Calculated properties

LiIn3 (space group Pm-3m) was studied in DFT-PBEsol (remark: doubtful), where its mean Fermi speed equals 11.59 10⁵ m/s.
ordered LiAgSnSb$_{1.5}$As$_{0.5}$ (space group Fmm2) (biaxially strained by -2.4% in the (100) plane) was studied in PET-OMat-S (machine-learned potential), where its E$_{strain}$ equals 6.002 meV atom⁻¹ and its average in-plane stress (tensile positive) equals -1.519 GPa.
Within DFT-PBE, PdPtSi$_2$ (palladium platinum silicide) (space group Pmc2$_1$) (lattice fixed to that of PdNiSi$_2$) is found to have an average distance from each atom to its closest neighbor of 2.394 Å and a mean distance between the platinum site and the 10 closest atoms of 2.597 Å.
Within DFT-PBE, AlIn2Ga3N6 (space group Cm) (+1% uniaxial strain along [100]) is found to have a V/N of 13.0 A^3/atom.
Within PW91, Ba$_2$ZrPbO$_6$ (barium zirconium lead oxide) (space group P4/mmm) is found to have a direction-averaged hole mass m$_h$ (harmonic mean) of 1.696 m0.
Within PET-MAD-S 1.6 (machine-learned potential), zinc blende SZn (space group F$\bar{4}$3m) is found to have a bulk modulus of 75 GPa. As measured, SZn (F-43m) has a bulk modulus of 77.1 GPa.
Within DFT (LDA), the Mo-Ru compound MoRu (space group P$\bar{6}$m2) is found to have a V/N of 14.1 A^3/atom.
Within RPBE, ZrMoO4F2 (space group Pmmm) is found to have an electronic density of states near the Fermi level (within about 0.2 eV) of 0.245 states/eV per atom.
BGaIn$_4$P$_6$ (space group Cm) was studied in DFT-PBEsol, where its direction-averaged hole mass m$_h$ (harmonic mean) equals 0.133 m0.
LuNbO$_4$ (lutetium niobium oxide) (space group P$\bar{4}$m2) (at 4 GPa) was studied in DFT-PBEsol, where its direction-averaged hole mass m$_h$ (harmonic mean) equals 1.436 m0.
AlN (aluminum nitride) (space group P$\bar{6}$m2) (input structure in space group P$\bar{6}$m2) was studied in DFT-PBE (remark: doubtful: it includes the strain energy of another functional's geometry), where its formation enthalpy equals -0.92 eV/atom. Experiment gives AlN (hexagonal, P63mc) a formation enthalpy of -318 kJ/mol, or -1.648 eV/atom (298 K).
ordered K$_{0.5}$Li$_{0.5}$NbO$_3$ (space group C2) (biaxially strained by +0.8% in the (001) plane) was studied in rSCAN (remark: doubtful), where its direction-averaged hole mass m$_h$ (harmonic mean) equals 1.871 m0.
the Nb-Fe-Al compound NbFe$_2$Al (space group Fm$\bar{3}$m) (lattice fixed to that of VFe$_2$Al) was studied in DFT-PBE (remark: doubtful: the gap is so narrow that the bands may be crossed or inverted), where its computed band-gap energy equals 0.02 eV.
Ge$_6$Si$_5$Sn (space group P3m1) was studied in SevenNet-l3i5 (machine-learned potential), where its V/N equals 23.2 A^3/atom.
Within DFT-r2SCAN, rock salt GaN (space group Fm$\bar{3}$m) is found to have a V/N of 9.4 A^3/atom. Experiment gives GaN (P63mc) a volume of 11.52 Å³/atom (diffraction).
Mn$_6$IrGe$_4$ (manganese iridium germanide) (space group R$\bar{3}$m) was studied in DFT-PBE, where its formation enthalpy equals 0.02 eV/atom.
Within BLYP, GeSiO4 (space group P321) (at 3 GPa) is found to have a direction-averaged hole mass m$_h$ (harmonic mean) of 2.246 m0.
Within DFT-r2SCAN, LuO$_7$Si$_2$Y (space group C2) is found to have a formation enthalpy of -3.50 eV/atom.
Within DFT-PBE, CSiSnTa (space group Pmm2) (-1.5% strain applied along the [001] axis) is found to have an electronic density of states near the Fermi level (within about 0.2 eV) of 0.647 states/eV per atom.
Within MS2, WN (tungsten nitride) (space group P$\bar{6}$m2) (lattice fixed to that of TaN) is found to have an electronic density of states near the Fermi level (within about 0.2 eV) of 0.549 states/eV per atom and a mean Fermi speed of 6.584 10⁵ m/s.
Within DFT-PBE, LaY$_2$AlO$_6$ (lanthanum yttrium aluminum oxide) (space group Cm) is found to have a mean distance between the aluminum site and the 6 closest atoms of 2.181 Å.
Within rev-vdW-DF2, Cd$_3$H$_4$O$_5$ (space group P$\bar{3}$m1) is found to have a mass density of 5.393 g cm⁻³, an average distance from each atom to its closest neighbor of 1.431 Å, a unit cell dimension a of 3.483 Å, a cell length c of 12.35 Å and a mean distance between the cadmium site and the 6 closest atoms of 2.344 Å.
C$_2$SiTa (space group R3m) was studied in PET-OMAD-S (machine-learned potential), where its Voigt–Reuss–Hill shear modulus equals 89.16 GPa, its Hill Young's modulus E$_H$ equals 233.7 GPa, its elastic constant C$_{11}$ equals 364.1 GPa, its elastic constant C$_{12}$ equals 112.3 GPa, its elastic constant C$_{13}$ equals 127.3 GPa and its elastic constant C$_{33}$ equals 387.9 GPa.
CSi (space group P6$_3$/mmc) was studied in PW91, where its electronic density of states near the Fermi level (within about 0.2 eV) equals 0.114 states/eV per atom.